Simulation summary

[r²SCAN+rVV10] manganese sulfide (No. 166): magnetic moment = 0.00 μB per atom
[r²SCAN+rVV10] Ga₂FeTe₅ (No. 51): magnetic moment = 0.00 μB per atom
[r²SCAN+U] cuprous ferrite (No. 148): magnetic moment = 0.00 μB per atom; vs experiment: CuFeO2 (delafossite, rhombohedral, R-3m): saturation moment per atom = 1.25 μB (powder, in a saturating field, 8 K, pulsed-field magnetization)
[r²SCAN+rVV10] TiAlSe₃ (No. 62) (remark: the magnetic order is undecided): magnetic moment = 0.20 μB per atom